Experiment gives MnAl (phase not stated) a saturation magnetisation of 0.73 T. Experiment gives MnAl (τ, P4/mmm) an ordered moment of 1.94 μB (for Mn). When L10 manganese aluminum is calculated with r²SCAN, the highest magnetic moment on any atom is 3.17 μB, the magnetization is 0.00 T, the abs(P(EF)) is 0.00 % and the energy gain of the FM state over the most stable alternative spin configuration is -47 meV per magnetic atom.
When Co2Mg3Tb4 (P2/m) is calculated with r²SCAN (remark: 4f moments left out), the highest magnetic moment on any atom is 1.23 μB, the magnetization is 0.00 T, the abs(P(EF)) is 0.00 % and the energy gain of the FM state over the most stable alternative spin configuration is -6 meV per magnetic atom.
We ran r²SCAN on ZnCoSc2 (P4/mmm) and found that its highest magnetic moment on any atom is 1.38 μB, its magnetization is 0.00 T, its abs(P(EF)) is 0.00 % and its energy gain of the FM state over the most stable alternative spin configuration is -12 meV per magnetic atom.
We ran r²SCAN on Mn3Ga2Al2 (I4/mmm) and found that its highest magnetic moment on any atom is 3.23 μB, its magnetization is 0.40 T, its abs(P(EF)) is 13 % and its energy gain of the FM state over the most stable alternative spin configuration is -35 meV per magnetic atom.
We ran r2SCAN+U on TaFeBa4O8 (Cmmm) and found that its highest magnetic moment on any atom is 4.00 μB, its magnetization is 0.00 T and its energy gain of the FM state over the most stable alternative spin configuration is -13 meV per magnetic atom.
We ran r2SCAN+U on Cu9(PO4)8 (P-1) (remark: the magnetic order is undecided) and found that its highest magnetic moment on any atom is 0.74 μB, its magnetization is 0.06 T and its energy gain of the FM state over the most stable alternative spin configuration is 0.0 meV per magnetic atom.
When VAl2O5 (Cmcm) is calculated with r2SCAN+U (remark: the magnetic order is undecided), the highest magnetic moment on any atom is 0.79 μB, the magnetization is 0.15 T and the energy gain of the FM state over the most stable alternative spin configuration is 0.0 meV per magnetic atom.
We ran r2SCAN+rVV10 on CrRb2F5 (Pnma) and found that its highest magnetic moment on any atom is 2.35 μB, its magnetization is 0.00 T and its energy gain of the FM state over the most stable alternative spin configuration is -11 meV per magnetic atom.
We ran r²SCAN on FeSiB (Pnnm) and found that its highest magnetic moment on any atom is 1.54 μB, its magnetization is 0.00 T and its abs(P(EF)) is 0.00 %.
When RhMoTi3 (Cmcm) is calculated with r²SCAN (remark: the magnetic order is undecided), the highest magnetic moment on any atom is 0.36 μB, the magnetization is 0.00 T, the abs(P(EF)) is 0.00 % and the energy gain of the FM state over the most stable alternative spin configuration is -4 meV per magnetic atom.
When V7O13 (P1) is calculated with r2SCAN+U, the highest magnetic moment on any atom is 1.38 μB and the magnetization is 0.52 T.
When FeMn7 (Fm-3m) is calculated with r²SCAN, the highest magnetic moment on any atom is 3.84 μB, the magnetization is 1.19 T, the abs(P(EF)) is 84 % and the energy gain of the FM state over the most stable alternative spin configuration is -178 meV per magnetic atom.
When Co4Fe5Ge (R-3m) is calculated with r²SCAN, the highest magnetic moment on any atom is 2.98 μB, the magnetization is 2.04 T, the abs(P(EF)) is 41 % and the energy gain of the FM state over the most stable alternative spin configuration is 51 meV per magnetic atom.
When FeLa2LiO6 (R-3) is calculated with r2SCAN+U, the highest magnetic moment on any atom is 2.65 μB, the magnetization is 0.00 T and the energy gain of the FM state over the most stable alternative spin configuration is -9 meV per magnetic atom.
When CoFe5 (Cmmm) is calculated with r²SCAN, the highest magnetic moment on any atom is 2.89 μB, the magnetization is 2.53 T, the abs(P(EF)) is 53 % and the energy gain of the FM state over the most stable alternative spin configuration is 123 meV per magnetic atom.
We ran r²SCAN on Co3Fe5 (Pn-3m) and found that its highest magnetic moment on any atom is 2.89 μB, its magnetization is 2.45 T, its abs(P(EF)) is 37 % and its energy gain of the FM state over the most stable alternative spin configuration is 178 meV per magnetic atom.
When MnBiCa2O6 (P21/c) is calculated with HSE06, the highest magnetic moment on any atom is 3.30 μB, the magnetization is 0.00 T and the energy gain of the FM state over the most stable alternative spin configuration is -12 meV per magnetic atom.
When CoScSi (Pnma) is calculated with r²SCAN, the highest magnetic moment on any atom is 0.59 μB, the magnetization is 0.00 T, the abs(P(EF)) is 0.00 % and the energy gain of the FM state over the most stable alternative spin configuration is -6 meV per magnetic atom.
We ran r²SCAN on Ir2SrO6 (P-31m) (remark: the magnetic order is undecided) and found that its highest magnetic moment on any atom is 0.73 μB and its magnetization is 0.00 T.
When VCaO2 (R-3m) is calculated with r2SCANh, the highest magnetic moment on any atom is 2.20 μB, the magnetization is 0.00 T and the energy gain of the FM state over the most stable alternative spin configuration is -138 meV per magnetic atom.
We ran r²SCAN on NiCoTb3 (C2/m) (remark: 4f moments left out) and found that its highest magnetic moment on any atom is 1.16 μB, its magnetization is 0.00 T, its abs(P(EF)) is 0.00 % and its energy gain of the FM state over the most stable alternative spin configuration is -19 meV per magnetic atom.
Experimentally, NiF2 (P42/mnm) has an ordered moment of 1.96 μB (rutile with small orthorhombic distortion below TN, single crystal, for Ni, 10 K, high-energy nonresonant magnetic x-ray diffraction). We ran r2SCAN+U on rutile-type nickel fluoride and found that its highest magnetic moment on any atom is 1.75 μB, its magnetization is 0.00 T and its energy gain of the FM state over the most stable alternative spin configuration is -20 meV per magnetic atom.
Experiment gives Ca2MnO4 (I4/mmm) an ordered moment of 2 μB (tetragonal, for Mn, 4.2 K). We ran r²SCAN on dicalcium manganate (I4/mmm) and found that its highest magnetic moment on any atom is 2.36 μB, its magnetization is 0.00 T and its energy gain of the FM state over the most stable alternative spin configuration is -87 meV per magnetic atom.
We ran r²SCAN on Cd4PtPd15 (P4/mmm) (remark: the magnetic order is undecided) and found that its highest magnetic moment on any atom is 0.31 μB, its magnetization is 0.06 T, its abs(P(EF)) is 19 % and its energy gain of the FM state over the most stable alternative spin configuration is 0.0 meV per magnetic atom.